{"formula": "CdIn4Sb4S", "sg": "R3m", "case": "(11-20) surface, 6.8 Å film", "xc": "SevenNet-0 (machine-learned potential)", "E_surf [J/m2]": 0.3}
{"formula": "CdIn8", "sg": "I4/mmm", "xc": "r2SCAN", "D(E) averaged from about 0.4 eV below to about 0.4 eV above E_F [states/eV per atom]": 0.410}
{"formula": "monoclinic barium bismuth niobium oxide (Ba2BiNbO6)", "sg": "C2/m", "observed": "Ba2BiNbO6 (double perovskite, R-3): band gap 2.8 eV (film, 300 K, UV-vis-NIR absorption)", "xc": "r²SCAN+SOC", "theoretical largest energy gap near the Fermi level [eV]": 2.017, "theoretical occupied-unoccupied gap [eV]": 2.017}
{"formula": "orthorhombic gallium aluminum phosphide (GaAl2P3)", "sg": "C2221", "xc": "r2SCAN", "volume per atom [A^3/atom]": 20}
{"formula": "MgSc2Au4In intermetallic", "case": "(11-20)-oriented slab, about 12 Å thick ({110} on the underlying cubic axes), with Ga for the outermost In", "xc": "r2SCAN", "D(E) averaged from about 0.2 eV below to about 0.2 eV above E_F [states/eV per atom]": 0.495}
{"formula": "tetragonal NiSr2O3Cl(1 0 0) surface", "sg": "P4/nmm", "case": "3.8 Å film", "xc": "LDA", "workfunction [eV]": 5.1}
{"formula": "rhombohedral ordered Mg0.25Hg0.5Zn0.25Te(11-20) surface", "sg": "R3m", "case": "11.3 Å film", "xc": "r2SCAN", "E_surf [J/m2]": 0.2}
{"formula": "monoclinic magnesium hafnium titanium nitride (Mg3HfTi2N6)", "sg": "C2/m", "case": "(0 1 0) slab, 13.8 Å film", "xc": "r²SCAN+SOC", "remark": "doubtful: it includes the strain energy of another functional's geometry", "E_surf [J/m2]": 2.6}
{"formula": "cubic TiAu2Al intermetallic", "sg": "Fm-3m", "xc": "OFR2", "D(E) averaged from about 0.4 eV below to about 0.4 eV above E_F [states/eV per atom]": 0.600}
{"formula": "orthorhombic copper indium hafnium oxide (CuInHfO4)", "sg": "Pmc21", "case": "neutral missing Hf atom, 28-atom cell, from the pure elements", "xc": "r2SCAN", "remark": "doubtful", "E_form [eV]": 9.1}
{"formula": "La5YAg4", "sg": "P4/mmm", "case": "(110) surface, 10.6 Å film", "xc": "optB88-vdW", "remark": "doubtful: it includes the strain energy of another functional's geometry", "E_surf [J/m2]": 0.9}
{"formula": "monoclinic ordered Ge0.2Si0.8C", "sg": "C2", "case": "neutral antisite C on the Si sublattice (3-fold site), 40-atom cell", "xc": "HSE06", "theoretical largest energy gap near the Fermi level [eV]": 1.615, "theoretical occupied-unoccupied gap [eV]": 1.615}